{"formula": "GeTe2", "sg": "Pbcn", "xc": "r2SCAN", "mean atomic volume [Å^3/atom]": 31}
{"formula": "ZnBeTeS", "sg": "Pm", "xc": "PBEsol", "mean atomic volume [Å^3/atom]": 20}
{"formula": "PtV3N", "sg": "Pmmm", "xc": "r2SCAN+SOC", "mean atomic volume [Å^3/atom]": 12}
{"formula": "cubic indium(III) nitride", "xc": "PBEsol", "mean atomic volume [Å^3/atom]": 15, "measured": "InN (P63mc): volume 15.39 Å³/atom (diffraction)"}
{"formula": "NiTiSi2", "sg": "P4/nmm", "xc": "PBEsol", "mean atomic volume [Å^3/atom]": 13}
{"formula": "MoNb", "sg": "C2/m", "xc": "MACE-MPA-0 (machine-learned potential)", "mean atomic volume [Å^3/atom]": 17}
{"formula": "Zr2S3Te", "sg": "Pm", "xc": "optB88-vdW", "mean atomic volume [Å^3/atom]": 26}
{"formula": "GaBAs2", "sg": "R3m", "xc": "PET-OMat-S (machine-learned potential)", "mean atomic volume [Å^3/atom]": 19}
{"formula": "CdMg3Te2S2", "sg": "Cmm2", "xc": "r2SCAN", "mean atomic volume [Å^3/atom]": 28}
{"formula": "MgZn5S4Te2", "sg": "Cm", "xc": "AM05", "mean atomic volume [Å^3/atom]": 23}
{"formula": "KInC2O6", "sg": "R-3", "xc": "SevenNet-0 (machine-learned potential)", "mean atomic volume [Å^3/atom]": 14}
{"formula": "cubic perovskite strontium ferrate(IV)", "case": "uniaxial [001] strain of +3%", "xc": "r2SCAN", "mean atomic volume [Å^3/atom]": 11}